Computed values

We ran DFT (PBEsol) on Ga2AlPAs2 (I-4m2, tetragonal) and found that its calculated VBM–CBM gap is 1.27 eV.

Experimentally, GaAlO3 (alloy, R-3c) has a band gap of 6.45 eV (film, XPS energy-loss onset). When monoclinic GaAlO3(100) surface (11.8 Å film) is calculated with HSE06@PBE, the calculated VBM–CBM gap is 5.07 eV.

We ran r2SCAN meta-GGA on ordered ThAs0.5P0.5 (P4/mmm, tetragonal) and found that its calculated VBM–CBM gap is 0.00 eV.

In the lab, TiO2 (C2/m) shows a band gap of 3.0 eV (TiO2 (B), n-type). We ran revPBE on titanium dioxide(B) (C2/m, monoclinic) and found that its calculated VBM–CBM gap is 2.91 eV.

As measured, bulk ZnS (2H, P63mc) has a band gap of 3.91 eV (2 K, gap at Gamma). We ran HSE06@PBE on 2H-zinc sulfide(10-10) surface (6.6 Å film) and found that its calculated VBM–CBM gap is 3.59 eV.

We ran DFT (PBE) on wulfenite (lead molybdate) and found that its calculated VBM–CBM gap is 2.66 eV.

We ran DFT (PBEsol) on TaW6 (C2/m, monoclinic) and found that its calculated VBM–CBM gap is 0.00 eV.

We ran HSE06@PBE on ordered ZnS0.5Se0.5 (R3m, rhombohedral) and found that its calculated VBM–CBM gap is 2.60 eV.

In the lab, SnO2 (P42/mnm) shows a band gap of 3.5 eV (n-type electrode). We ran DFT (PBE) on the (001) surface of anatase-type SnO2 (I41/amd) (5.2 Å film) and found that its calculated VBM–CBM gap is 0.00 eV.

We ran optB88-vdW on ordered Al0.5Ga0.5As (Cm, monoclinic) and found that its calculated VBM–CBM gap is 1.29 eV.

We ran DFT-LDA on Sr2HfZrS5O (Cm, monoclinic) and found that its calculated VBM–CBM gap is 0.49 eV.

When ordered YSc0.5In0.5N2(100) surface (I4/mmm, tetragonal) (7.2 Å film) is calculated with DFT (PBE), the calculated VBM–CBM gap is 0.22 eV.

Measurements on bulk AlN (2H, P63mc) find a band gap of 6.2 eV (300 K). We ran DFT-LDA on B1 aluminum nitride(110) surface (17.2 Å film) and found that its calculated VBM–CBM gap is 1.21 eV.

We ran PBE+D3 on ordered BiSbS1.5Te0.5Se (Pm, monoclinic) and found that its calculated VBM–CBM gap is 0.46 eV.

When the (010) surface of Na3PN2O6 (Imm2) (15.7 Å film) is calculated with optB86b-vdW, the calculated VBM–CBM gap is 2.36 eV.

When CdZnSnO4 (Pmma, orthorhombic) is calculated with HSE06@PBE, the calculated VBM–CBM gap is 2.08 eV.

When ordered Sn0.25Ge0.25Si0.5O2 (Pmmm, orthorhombic) is calculated with DFT-LDA, the calculated VBM–CBM gap is 2.10 eV.

We ran DFT-LDA on 3R-tantalum disulfide (R3m, rhombohedral) and found that its calculated VBM–CBM gap is 0.00 eV.

In experiments on bulk CoFe (phase not stated), the band gap is 0 eV (metallic, no gap). When the (010) surface of CoFe (Cmme) (7.9 Å film) is calculated with PW91, the calculated VBM–CBM gap is 0.00 eV.

When a slab model of the (0001) surface of ReFe3 (about 10 Å thick ({0001} on the underlying hexagonal axes), with Ir for the outermost Fe) is calculated with r2SCAN meta-GGA (remark: doubtful), the calculated VBM–CBM gap is 0.00 eV.

We ran PBE+D3(BJ) on Bi3Sb3Se2STe6 (Cm, monoclinic) and found that its calculated VBM–CBM gap is 0.15 eV.

As measured, MgGeO3 (Pbca) has an optical gap of 5.68 eV (polycrystal, 295 K, diffuse reflectance). When ilmenite-type MgGeO3 (R-3) is calculated with GW (G0W0@PBE), the calculated VBM–CBM gap is 6.64 eV.

As measured, BN (P-6m2) has an optical gap of 6.04 eV (deep-UV cryogenic micro-photoluminescence of the exciton). When BN (P-6m2) is calculated with HSE06@PBE, the calculated VBM–CBM gap is 5.63 eV.

When HfTi3 (P4/mmm) is calculated with DFT (PBE), the calculated VBM–CBM gap is 0.00 eV.

When GaAl3N3P (P3m1, trigonal) is calculated with revPBE, the calculated VBM–CBM gap is 0.00 eV.

When Ga5AlN6 (P31m, trigonal) is calculated with PBEsol+D3(BJ), the calculated VBM–CBM gap is 2.31 eV.

We ran HSE06@PBE on Rb2FCl (Pma2, orthorhombic) and found that its calculated VBM–CBM gap is 6.21 eV.

In the lab, SnSe (alpha phase monolayer, staggered black-phosphorus type, Pnma) shows a band gap of 2.12 eV (monolayer, film, 4.2 K, scanning tunneling spectroscopy). We ran optB86b-vdW on a two-dimensional structure of orthorhombic tin selenide (Pnma, orthorhombic) (1 layer) (remark: doubtful: the k-points may have missed a band edge, or a crossing of bands) and found that its calculated VBM–CBM gap is 0.89 eV.

We ran WC on the (010) surface of Sc2TiSiO7 (Cm) (8.7 Å film) and found that its calculated VBM–CBM gap is 3.90 eV.

We ran PBE+D4 on Bi3SbS2Te4(010) surface (Cm, monoclinic) (8.4 Å film) and found that its calculated VBM–CBM gap is 0.43 eV.

We ran GLLB-SC on MgPbS2 (Pmmn, orthorhombic) and found that its calculated VBM–CBM gap is 2.17 eV.

We ran r2SCAN meta-GGA on the (001) surface of Mg4Ni3 (C2/m) (16.0 Å film) and found that its calculated VBM–CBM gap is 0.00 eV.